First-principles data

r2SCAN meta-GGA run on Ba₂CaTaO₆ (space group No. 12) finished: cell volume per atom = 15.4 A^3/atom
DFT (PBEsol) run on La₅Zn₂Sn (space group No. 140) finished: cell volume per atom = 29.0 A^3/atom [experiment: volume = 31.06 Å³/atom (293 K, diffraction)]
r2SCAN meta-GGA run on Mg₃Zn₅S₆Te₂ (space group No. 156) finished: cell volume per atom = 23.0 A^3/atom
DFT (PBEsol) run on BaSrGa₆AlIn (space group No. 44), +2% (010) biaxial strain finished: cell volume per atom = 23.1 A^3/atom
DFT (PBEsol) run on HgPbF₆ (space group No. 148) finished: cell volume per atom = 16.7 A^3/atom
r2SCAN meta-GGA run on In₂SnS (space group No. 43) finished: cell volume per atom = 31.1 A^3/atom
PET-OMat-S (machine-learned potential) run on Au3Mg4 (space group I4/mmm), +1.2% biaxial strain in the (110) plane finished: cell volume per atom = 19.3 A^3/atom
DFT (PBEsol) run on Ca₃SiO₅ (space group No. 140) finished: cell volume per atom = 12.1 A^3/atom [experiment: Ca3SiO5 (Cm): volume = 13.36 Å³/atom (diffraction)]
PET-OMAD-S (machine-learned potential) run on antiperovskite Sc₃InN (space group No. 221) finished: cell volume per atom = 17.2 A^3/atom [experiment: volume = 17.60 Å³/atom (diffraction)]
PET-MAD-S 1.6 (machine-learned potential) run on Ag₂CuAl₅ (space group No. 65), -1.5% (010) biaxial strain finished: cell volume per atom = 15.3 A^3/atom
PET-OMat-S (machine-learned potential) run on NiCdF₆ (space group No. 148), -1% axial strain in the [0001] direction finished: cell volume per atom = 13.2 A^3/atom
r2SCAN+D3(BJ) run on C18H8Se4 (space group P21/c) finished: cell volume per atom = 12.6 A^3/atom
HSE06+D3 run on Cd₂Al₂Se₃Te₂ (space group No. 164) finished: cell volume per atom = 27.3 A^3/atom
r2SCAN meta-GGA run on NbHf₂TaSi₄ (space group No. 47) finished: cell volume per atom = 16.5 A^3/atom
OFR2 run on IrRu₇ (space group No. 225) finished: cell volume per atom = 13.5 A^3/atom
DFT (PBEsol) run on BeHg₂ZnTe₄ (space group No. 115) finished: cell volume per atom = 29.4 A^3/atom
DFT-LDA run on KSbF₆ (space group No. 225), +1% axial strain in the [001] direction finished: cell volume per atom = 21.3 A^3/atom
r2SCAN meta-GGA run on SrGeBr₆ (space group No. 225) finished: cell volume per atom = 41.8 A^3/atom
SevenNet-l3i5 (machine-learned potential) run on Mn₅Ni (space group No. 189) finished: cell volume per atom = 11.0 A^3/atom
PET-MAD-S 1.6 (machine-learned potential) run on In₄BAs₃Sb₂ (space group No. 8) finished: cell volume per atom = 27.1 A^3/atom
r2SCAN meta-GGA run on TiNb₃S₆Se₂ (space group No. 166) finished: cell volume per atom = 20.5 A^3/atom
PET-OMat-S (machine-learned potential) run on Sn3Ge2Si7 (space group Cm), +2.4% uniaxial strain along [001] finished: cell volume per atom = 24.5 A^3/atom
HISS+SOC run on LaIrPd (space group Imma) finished: cell volume per atom = 19.3 A^3/atom
MACE-MPA-0 (machine-learned potential) run on Pb2FeTaO6 (space group Pmm2), +2% uniaxial strain along [001] (remark: not the ground state) finished: cell volume per atom = 13.7 A^3/atom